[DFT-r2SCAN] half-Heusler MgPtSb (space group F-43m): cell volume per atom = 20.7 Å³ per atom
[r²SCAN0] triclinic Sr₃Ga₄O₉ (space group P1̄): cell volume per atom = 14.9 Å³ per atom
[r²SCAN+rVV10] rhombohedral Sb₈S₃ (space group R3̄m): cell volume per atom = 27.8 Å³ per atom
[DFT-r2SCAN] tetragonal Zr₉TiIn₂ (space group P4/mmm): cell volume per atom = 22.2 Å³ per atom
[DFT-r2SCAN] tetragonal La₃Dy (space group I4/mmm): cell volume per atom = 35.8 Å³ per atom
[DFT-r2SCAN] Magnéli phase V₅O₉ (space group P1̄): cell volume per atom = 10.0 Å³ per atom [observed: volume = 9.99 Å³/atom (diffraction)]
[r²SCAN+rVV10] tetragonal NbV₃O₁₀ (space group P4̄m2): cell volume per atom = 12.8 Å³ per atom
[DFT-r2SCAN] NbCoRu2 (space group Amm2): cell volume per atom = 13.9 Å³ per atom
[DFT-r2SCAN] HfCuSi2 (space group P4/nmm): cell volume per atom = 15.1 Å³ per atom
[DFT-r2SCAN] tetragonal Cu₂InAlS₄ (space group I4̄): cell volume per atom = 19.7 Å³ per atom
[r²SCAN+rVV10] monoclinic Al₂SiTe (space group C2/m): cell volume per atom = 25.8 Å³ per atom
[DFT-r2SCAN] cubic Fe₇Co (space group Im3̄m): cell volume per atom = 11.5 Å³ per atom
[r²SCAN+rVV10] tetragonal Na₂SbAs₄P (space group I4̄): cell volume per atom = 26.1 Å³ per atom
[DFT-r2SCAN] Os3Ge7 (space group Im-3m): cell volume per atom = 16.6 Å³ per atom
[DFT-r2SCAN] trigonal Nb₂C (diniobium carbide) (space group P3̄m1): cell volume per atom = 14.1 Å³ per atom
[r²SCAN+rVV10] orthorhombic BiGaTe (space group Pnma): cell volume per atom = 31.2 Å³ per atom
[r²SCAN+U] trigonal Pd₄V₂O₉ (space group P3̄c1): cell volume per atom = 11.2 Å³ per atom
[DFT-r2SCAN] cubic InGa₃N₄ (space group P4̄3m): cell volume per atom = 12.3 Å³ per atom
[DFT-r2SCAN] Ta4Ir5 (space group I4/mmm): cell volume per atom = 15.8 Å³ per atom
[DFT-r2SCAN] tetragonal Ti₂GeH (space group I4/mcm): cell volume per atom = 12.5 Å³ per atom
[HSE06+D3] hexagonal ZrCl₂ (zirconium dichloride) (space group P6₃/mmc): cell volume per atom = 20.4 Å³ per atom [observed: ZrCl2 (R3m): volume = 21.33 Å³/atom (diffraction)]
[DFT-r2SCAN] tetragonal TiCuGa₂ (space group P4/mmm): cell volume per atom = 14.2 Å³ per atom
[DFT-r2SCAN] orthorhombic La₄O₄Se₂S (space group Amm2): cell volume per atom = 20.7 Å³ per atom
[HSEsol] trigonal BaMgO₂ (space group P3₁21): cell volume per atom = 16.5 Å³ per atom